DFT results

When AgBiP2S6 (P-1) is measured, the band gap is 1.7 eV (powder, 295 K, diffuse reflectance). HSE06 with spin-orbit coupling predicts that AgBiP2S6 (space group R3) has a spin splitting at the conduction edge in HSE06 of 448 meV, a band gap with spin-orbit coupling in HSE06 of 2.28 eV, a spin splitting at the valence edge in HSE06 of 25 meV, an excess of the least direct gap over the band gap with spin-orbit coupling in HSE06 of 0.26 eV and a valley splitting of the valence edge in HSE06 of 25 meV.
HSE06 with spin-orbit coupling gives LiW2N4H3 (space group P3m1) a spin splitting at the conduction edge in HSE06 of 45 meV, a band gap with spin-orbit coupling in HSE06 of 1.41 eV, a spin splitting at the valence edge in HSE06 of 0.000 meV, a Rashba coefficient of the valence edge in HSE06 of 0.02 eV Å, an excess of the least direct gap over the band gap with spin-orbit coupling in HSE06 of 0.08 eV and a valley splitting of the valence edge in HSE06 of 0.000 meV.